DFT results

We ran PBEsol+SOC on CdMnBr4 (space group R-3m, rhombohedral) and found that its largest spin moment on one atom is 4.423 μB and its largest orbital moment on one atom, in size is 0.010 μB. When Re substituting for Mo in A15 Mo3Al (space group Pm-3n) (1 in 24) is calculated with HSE06, the substitution energy is -0.03 eV. When rhombohedral potassium niobate (space group R3m, rhombohedral) is calculated with PBEsol, the bulk modulus is 133 GPa. As measured, KNbO3 (Amm2) has a bulk modulus of 142 GPa (high-pressure X-ray diffraction). We ran HISS on the (110) surface of AgZn2Ga (space group P4/mmm) (9.6 Å film) (remark: doubtful: it includes the strain energy of another functional's geometry) and found that its surface energy is 0.42 J/m2. We ran PBEsol on BaYAgSSe2 (space group Cmcm, orthorhombic) and found that its electron effective mass is 0.60 m_e. When ordered Fe2Se0.5S2.5 (space group C2, monoclinic) is calculated with r2SCAN, the density of states within about 0.4 eV of the Fermi level is 0.703 states/eV per atom and the energy of mixing from Fe2Se3 and Fe2S3 in the R-3c structure is 8.841 meV/atom. When a cadmium-for-magnesium substitution in Ba2MgBiO6 (space group Fm-3m, cubic) (1-in-4 replacement) is calculated with r2SCAN (remark: doubtful: two programs disagree under PBEsol), the substitution energy is 3.96 eV. When Mg2La2ZnCdIn2 (space group P-4m2) is calculated with HSE06, the computed band gap is 0.00 eV.